DFT results

## C8 Nb8 Ti1 (P3̄1m, #162)
DFT-PBEsol results
volume: 11.5 Å³/atom

## K3 Nb2 O14 V3 (P31m, #157)
DFT-r2SCAN results
volume: 14.0 Å³/atom

## Cl14 In4 Li4 Mg3 (Cmmm, #65)
r2SCAN+rVV10 results
volume: 23.2 Å³/atom

## scheelite-type HfGeO₄
r2SCAN+rVV10 results
volume: 10.3 Å³/atom
experimental value: volume = 10.34 Å³/atom (diffraction)

## SrPbF5 (Cmcm)
DFT-r2SCAN results
volume: 14.3 Å³/atom

## Nd2 Sb3 Te1 (P4mm, #99)
r2SCAN+rVV10 results
volume: 29.4 Å³/atom

## Ir2 Ta1 Zn1 (I4/mmm, #139)
DFT-r2SCAN results
volume: 14.8 Å³/atom

## Cl8 Te3 Zr2 (C2, #5)
HSE06+D3 results
volume: 30.7 Å³/atom

## ScTi2B4C (R-3m)
DFT-PBEsol results
volume: 9.3 Å³/atom

## Pb2GaNbO6 (R32), no spin
DFT-r2SCAN results
volume: 12.6 Å³/atom

## Ag2 Ca1 I6 Sr1 (R3̄, #148)
DFT-r2SCAN results
volume: 41.0 Å³/atom

## zincblende AlAs
DFT-r2SCAN results
volume: 22.9 Å³/atom
experimental value: volume = 22.67 Å³/atom (diffraction)

## Ca3 Cu2 Fe1 N4 (P4̄m2, #115)
DFT-PBEsol results
volume: 13.6 Å³/atom

## Ba2CuAsF2 (P63/mmc)
DFT-r2SCAN results
volume: 22.5 Å³/atom

## As1 Pd2 (Fm3̄m, #225)
DFT-r2SCAN results
volume: 16.9 Å³/atom
experimental value: As1 Pd2 (Cmc21): volume = 14.98 Å³/atom (diffraction)

## Te1 Y1 (P6₃/mmc, #194)
DFT-r2SCAN results
volume: 29.4 Å³/atom
experimental value: Te1 Y1 (Fm-3m): volume = 28.57 Å³/atom (diffraction)

## RbCu2I3 (Cmcm)
r2SCAN+rVV10 results
volume: 33.1 Å³/atom

## Ba1 Ni1 O5 Sm2 (Immm, #71)
r2SCAN+U results
volume: 14.4 Å³/atom
experimental value: volume = 14.36 Å³/atom (diffraction)

## B1 Be1 Nb2 P1 (Pmm2, #25)
DFT-r2SCAN results
volume: 12.5 Å³/atom

## Ca1 O2 (Pa3̄, #205)
DFT-r2SCAN results
volume: 13.2 Å³/atom

## F6 K2 Po1 (P3̄1m, #162)
DFT-PBEsol results
volume: 19.5 Å³/atom

## O2 S1 Te1 Zr2 (P4mm, #99)
DFT-r2SCAN results
volume: 18.1 Å³/atom

## NaBe4As4 (Cmmm)
r2SCAN+rVV10 results
volume: 18.4 Å³/atom

## BaOsGe3 (I4mm)
DFT-r2SCAN results
volume: 21.7 Å³/atom

## H1 Li5 (R3̄m, #166)
DFT-r2SCAN results
volume: 16.1 Å³/atom

## H2 Li2 Pt1 (Immm, #71)
DFT-r2SCAN results
volume: 9.9 Å³/atom

## Bi1 Cs1 O8 S2 (R3̄, #148)
r2SCAN+rVV10 results
volume: 16.2 Å³/atom

## Ba1 Bi2 Mg1 (P2₁/m, #11)
r2SCAN+rVV10 results
volume: 34.2 Å³/atom

## yavapaiite-type BaGe(PO₄)₂
DFT-r2SCAN results
volume: 13.0 Å³/atom
experimental value: volume = 12.95 Å³/atom (293 K, diffraction)

## RbInO2 (R-3m)
DFT-r2SCAN results
volume: 15.5 Å³/atom

## In2 Li1 Mo1 Zr2 (P4/mmm, #123)
DFT-r2SCAN results
volume: 20.1 Å³/atom

## Au1 In2 Na1 (Cmcm, #63)
DFT-r2SCAN results
volume: 23.1 Å³/atom